Simulation summary

| crystal | symmetry | system | method | remark | result | lab value |
|---|---|---|---|---|---|---|
| NaCl-type NaBr | - | - | PBE | - | elastic constant C44 9.57 GPa; Poisson's ratio (Hill average) 0.257; longitudinal speed of sound in a polycrystal 3.332 km/s; transverse speed of sound in a polycrystal 1.905 km/s; elastic Debye temperature 208.6 K | C44 = 9.95 GPa (300 K), Poisson's ratio = 0.264 (NaCl structure, polycrystal, 298 K, Voigt-Reuss-Hill average of single-crystal constants, from single-crystal elastic constants), longitudinal speed of sound = 3.357 km/s (rock salt, 298 K, Hill average of single-crystal elastic constants, ultrasonic pulse), transverse speed of sound = 1.885 km/s (298 K), Debye temperature = 224 K (NaCl structure, 298 K, from elastic constants) |
| anti-CdI2-type Ta$_{2}$C | - | - | r2SCAN | - | volume 13.8 Å³/atom | volume = 13.77 Å³/atom (293 K, diffraction) |
| 2H-SnS2 | P-3m1 | -0.5% biaxial strain in the (0001) plane | LDA | - | volume 21.6 Å³/atom | - |
| NaCl-type BaSe | - | at 6 GPa | PBEsol | doubtful | mean linear thermal expansion coefficient at 300 K 7.359 10⁻⁶/K | - |
| MoRu$_{3}$ | P$\bar{6}$m2, hexagonal | - | PBE | - | computed band gap 0.00 eV | - |
| RhCuIn2 | P4/mmm | - | r2SCAN | - | density of states within about 0.2 eV of the Fermi level 0.433 states/eV per atom; mean Fermi velocity 6.053 10⁵ m/s; Drude plasma energy (mean over directions) 5.832 eV; Drude plasma energy (in the basal plane) 5.460 eV; Drude plasma energy (along c) 6.512 eV; resistivity times mean free path, ρλ (mean over directions) 11.44 10⁻¹⁶ Ω m² | - |
| CaGeN$_{2}$ | R$\bar{3}$m, rhombohedral | - | PBEsol | - | energy of formation -0.26 eV/atom | - |
| CaF2-type NiSi$_{2}$ | - | -2.25% uniaxial strain along [001] | PBE | - | density of states within about 0.2 eV of the Fermi level 0.298 states/eV per atom; mean Fermi velocity 6.786 10⁵ m/s; Drude plasma energy (mean over directions) 5.629 eV; Drude plasma energy (in the basal plane) 5.698 eV; Drude plasma energy (along c) 5.487 eV; resistivity times mean free path, ρλ (mean over directions) 12.67 10⁻¹⁶ Ω m² | unstrained NiSi2 (Fm-3m): plasma energy = 4.6 eV (Drude fit to optical constants); unstrained NiSi2 (Fm-3m): plasma energy = 4.6 eV |